DFT results

We ran r2SCAN+rVV10 on the (10-11) surface of SiPF7 in R3m and found that its specific surface energy is 0.10 J m-2. We ran r2SCAN on Rb4SnO4 in P2_12_12_1, #19 and found that its modulus of rigidity (G) is 11.9 GPa and its Young modulus is 31.4 GPa. When a (102)-oriented surface of Ti2Ru4BeSi in I4_1/amd, #141 is calculated with r2SCAN, the specific surface energy is 2.40 J m-2. When CdSb2 in P4_12_12, #92 is calculated with r2SCAN+rVV10, the density ρ is 5.58 g/cm3, the decomposition energy ΔEd (compound minus competing phases) is 37 meV/atom and the cohesive energy (E_coh) is 2.32 eV/atom. When V7Fe9Sb8 in F-43m, #216 is calculated with r2SCAN, the modulus of rigidity (G) is 42 GPa and the Young modulus is 108 GPa. We ran r2SCAN on a (12-31)-oriented surface of V4S7 in P-3, #147 and found that its specific surface energy is 0.45 J m-2. We ran r2SCAN+rVV10 on WO2 in P6_3/mmc, #194 and found that its bulk modulus K is 119 GPa. We ran PBEsol on CuSbTeSe in Pnma, #62 (temperature: 300) and found that its largest principal value of the PBEsol BTE lattice thermal conductivity tensor at 300 K is 1.50 W/mK, its orientation-averaged κph at 300 K with all elements monoisotopic, from PBEsol Boltzmann transport is 0.91 W/mK, its four-phonon scattering fraction for heat-carrying phonons at 300 K (BTE, PBEsol) is 15.9 %, its phonon mean free path at 50% cumulative lattice thermal conductivity at 300 K (BTE, PBEsol) is 10.5 nm, its PBEsol lattice thermal conductivity κa at T = 300 K from the Peierls–Boltzmann equation is 0.74 W/mK and its b-axis lattice thermal conductivity κ_lat at 300 K (PBEsol, phonon BTE) is 1.50 W/mK. We ran r2SCAN+rVV10 on NaCl-type SiTe and found that its net magnetization is 0.00 μB/atom. When pyrite PtN2 is calculated with Boltzmann equation in r2SCAN, the coherence fraction κC/(κP + κC) at 300 K from r2SCAN BTE calculations is 0.12 %, the κL,max/κL,min at 300 K (r2SCAN, BTE) is 1.00, the lattice contribution to the thermal conductivity along the least conducting axis at 300 K, calculated by solving the BTE with the r²SCAN functional is 275.94 W/mK, the mean fractional phonon linewidth ⟨Γ/ω⟩ at T = 300 K from r²SCAN is 0.2 % and the average κL (r2SCAN, 300 K) is 275.94 W/mK. We ran r2SCAN on LiInS2 in I4_1/amd, #141 and found that its average volume per atom is 19.0 A^3/atom. As measured, LiInS2 (Pna21) has a volume of 22.43 Å³/atom (diffraction). We ran r2SCAN+rVV10 on MoPt3Sb12 in R-3, #148 and found that its ΔHf is -0.25 eV/atom. When KNaHF in R3m, #160 is calculated with r2SCAN, the ΔHf is -1.57 eV/atom. We ran HSE06 on Ba2HfNbO5N in P4mm, #99 and found that its calculated smallest direct band-gap energy Eg,dir is 2.94 eV, its density ρ is 7.41 g/cm3 and its decomposition energy ΔEd (compound minus competing phases) is 13 meV/atom. We ran r2SCAN on ordered ZnIn0.5Al1.5O4 in R-3m, #166 and found that its ΔHf is -2.57 eV/atom. We ran r2SCAN on LiHgAsS4 in I-4 and found that its optical dielectric constant calculated with r2SCAN is 6.14. When Cs12Cd13Te22 in P2 is calculated with r2SCAN+rVV10, the density ρ is 5.22 g/cm3, the decomposition energy ΔEd (compound minus competing phases) is 77 meV/atom, the cohesive energy (E_coh) is 2.55 eV/atom and the DOS(EF) is 0.18 per eV per atom. We ran HSE06 on orthorhombic MgGeN2 in Pna21 (temperature: 300) and found that its BTE-predicted c-direction phonon thermal conductivity κph at 300 K in HSE06 is 71.05 W/mK. When TiTa2W3Ru3Sn in P4/nmm, #129 is calculated with r2SCAN, the bulk modulus K is 257 GPa. We ran r2SCAN, from the Fermi surface on PbTaS3 in Pnma and found that its direction-averaged plasma frequency is 2.15 eV. When a (01-18)-oriented surface of Ti3CN in R3m, #160 is calculated with PBEsol, the specific surface energy is 2.06 J m-2. When the (01-11) surface of Ag2Sn in P-3m1 is calculated with r2SCAN+rVV10, the specific surface energy is 0.65 J m-2. We ran r2SCAN on Sc4Ga4Ti7GeNb4Sb4O48 in Cm, #8 and found that its average volume per atom is 11.0 A^3/atom. We ran r2SCAN on BaBi3O4SeI in Pm, #6 and found that its density ρ is 7.60 g/cm3, its decomposition energy ΔEd (compound minus competing phases) is 34 meV/atom and its cohesive energy (E_coh) is 3.89 eV/atom. When NaLiZrWN4 in Pc is calculated with r2SCAN, the net magnetization is 0.00 μB/atom. We ran r2SCAN on MgBe3S4 in I-42m, #121 and found that its net magnetization is 0.00 μB/atom. When Na6CuIn7Se14 in R3 is calculated with r2SCAN, the density ρ is 5.24 g/cm3, the decomposition energy ΔEd (compound minus competing phases) is 36 meV/atom and the cohesive energy (E_coh) is 3.14 eV/atom. When LaSc(BO3)2 in R-3, #148 is calculated with HSE06, the calculated smallest direct band-gap energy Eg,dir is 6.66 eV, the bandgap calculated with spin–orbit coupling (SOC) is 6.65 eV, the density ρ is 4.24 g/cm3 and the decomposition energy ΔEd (compound minus competing phases) is 12 meV/atom. When Al4Si3O12 in Pmma is calculated with HSE06, the calculated smallest direct band-gap energy Eg,dir is 6.16 eV, the density ρ is 3.58 g/cm3 and the decomposition energy ΔEd (compound minus competing phases) is 144 meV/atom. When the (0001) surface of Mn5Si3-type Zr5Si3 in P63/mcm is calculated with r2SCAN, the workfunction is 3.24 eV. When CrPO4 in Cmmm, #65 is calculated with r2SCAN+U, the average volume per atom is 8.6 A^3/atom. In the lab, CrPO4 (Imma) shows a volume of 11.74 Å³/atom (diffraction). We ran r2SCAN+U on NiMn(CO3)2 in R-3, #148 (temperature: 300) and found that its four-phonon contribution to the total scattering rate of heat-carrying phonons at 300 K (BTE, r2SCAN+U) is 7.0 % and its MFP above which phonons contribute half of κL at 300 K from the Boltzmann transport equation with r²SCAN+U is 21.9 nm.